Simulation summary

According to PBEsol, Ta₂Mn₂CSi₂ (space group I4/mmm) has a net spin moment of 0.19 Bohr magnetons per atom.
At the PBEsol level, Be₃CdS₃Te (space group R3m) shows a VRH shear modulus G of 36.22 GPa, a VRH Young's modulus of 93.20 GPa, a single-crystal elastic constant C11 of 135.0 GPa, a single-crystal elastic constant C12 of 57.23 GPa and a single-crystal elastic constant C13 of 38.56 GPa.
According to HSE06, Hg₂NI (space group P6₃/mmc) has a V/N of 28.5 Å3/atom.
According to PBEsol, AuNi₆Pt (space group P4/mmm) has an E_form of 0.00 eV/atom.
According to N12-SX, Se₂S (space group P1) (-3.6% (001) biaxial strain, out-of-plane dimension fixed) has a theoretical minimum direct energy gap of 2.369 eV and a direction-averaged hole mass m_h (harmonic mean) of 1.194 m_0.
At the PET-MAD-S 1.6 (machine-learned potential) level, NaLuRhSb (space group P4222) shows a V/N of 20.9 Å3/atom.
According to PET-OMat-S (machine-learned potential), HfB₁₂ (space group Fm3̄m) has a V/N of 7.7 Å3/atom.
According to PBEsol, NaCs₂SbO₄ (space group I4̄) (P = 1 GPa) has a V/N of 20.8 Å3/atom.
According to LDA, CdTe ([001]–[110] shear strain: +3%) has a strain energy of 2.038 meV per atom and a shear stress component of 0.663 GPa.
According to r²SCAN+rVV10, VTi₃Se₃Te₅ (space group P3m1) has a net spin moment of 0.08 Bohr magnetons per atom.
According to PBEsol, Cr₅Ge₃C (space group P6₃/mcm) ([0001] axis strained uniaxially by -1.2%) has a net spin moment of 0.35 Bohr magnetons per atom.
At the r²SCAN+D3(BJ) level, Co₂S (space group Cmcm) (P = 4 GPa) shows a theoretical band gap of 0.00 eV.
According to vdW-DF2, WTiO₄ (space group C2/m) (remark: doubtful: it includes the strain energy of another functional's geometry) has an E_form of -2.64 eV/atom.
At the HSE06+D3(BJ) level, Sn₃VSe₈ (space group P3̄m1) (-2.25% (0001) biaxial strain, out-of-plane dimension fixed) shows a largest atomic spin magnetic moment of 1.440 Bohr magnetons.
According to PBEsol, Al₂Ti₆Ni₃Ir (space group P3m1) has a density of states N(E) averaged over approximately E_F ± 0.4 eV of 0.950 states/eV per atom, a spin polarization near the Fermi level of 3.69 % and a largest atomic spin magnetic moment of 0.212 Bohr magnetons.
According to r2SCAN, CoCeGeH (space group P4/nmm) ((110)-plane biaxial strain: -1.6%) has a V/N of 14.3 Å3/atom. In the lab, unstrained CoCeGeH (P4/nmm) shows a volume of 15.78 Å³/atom (diffraction).
According to SevenNet-l3i5 (machine-learned potential), BaO₄ (space group C2/c) (remark: doubtful: it relaxed to a cell whose proportions differ from the given one's by over 8%; without LO-TO splitting) has a highest Γ-point phonon frequency of 1156 cm^-1.
At the r2SCAN level, C8H5ClN4 (space group P-1) (+1% biaxial strain in the (001) plane) shows a direction-averaged hole mass m_h (harmonic mean) of 2.211 m_0.
At the PBEsol level, VTe (space group Cmcm) ([100] axis strained uniaxially by -1.2%) (remark: doubtful) shows a shortest V–neighbor distance in the first coordination shell of 2.752 Å.
According to PBEsol+DMFT, Ni₃CoPt₄Mn (space group Imm2) has a largest local d moment surviving at long times in the paramagnet of 3.532 Bohr magnetons and a max. instantaneous d moment of 3.709 Bohr magnetons.
According to r2SCAN, W₇Ti (space group P4/mmm) has a density of states N(E) averaged over approximately E_F ± 0.2 eV of 0.364 states/eV per atom.
At the HSE06 level, Bi₄Pt₄Zr₂Hf (space group Ama2) (remark: doubtful: it includes the strain energy of another functional's geometry) shows a total energy with respect to the I4̄2m-ordered phase of 3.247 meV per atom.
At the PBEsol level, Au4CuIn5 (space group P3m1) shows a V/N of 22.2 Å3/atom.
According to LDA, GaV₂B (space group P6₃/mmc) has a V/N of 11.9 Å3/atom.
According to r2SCAN, ordered Sr₀.₅Ca₀.₅F₂ (space group P4/mmm) ((001)-plane biaxial strain: -2%) has a conduction-band effective mass of 0.60 m_0.
According to SCAN, MgGaAlS3Se (space group Cc) (remark: doubtful: it includes the strain energy of another functional's geometry) has a total energy with respect to the P1-ordered phase of 39.10 meV per atom.
At the OFR2 level, Cu3Se2 (space group R32) (+3.6% biaxial strain in the (0001) plane) shows a theoretical band gap of 0.00 eV.
At the MACE-MPA-0 (machine-learned potential) level, NiCo₄Pt₃ (space group Pm) (remark: without LO-TO splitting) shows a highest Γ-point phonon frequency of 241 cm^-1.
According to PBEsol, WNb (space group P4/nmm) has a V/N of 16.5 Å3/atom.
According to LDA, VW3O8 (space group Pmmm) (remark: doubtful: it includes the strain energy of another functional's geometry) has an E_form of -2.48 eV/atom.
According to PBEsol, Fe3Ir (space group P4/mmm) (+3.6% biaxial strain in the (001) plane) has a V/N of 12.6 Å3/atom.
At the rVV10 level, ZrS₂ (space group P6₃mc) shows a VRH shear modulus G of 20.72 GPa, a VRH Young's modulus of 52.67 GPa, a single-crystal elastic constant C11 of 130.1 GPa, a single-crystal elastic constant C12 of 28.23 GPa and a single-crystal elastic constant C13 of 12.03 GPa.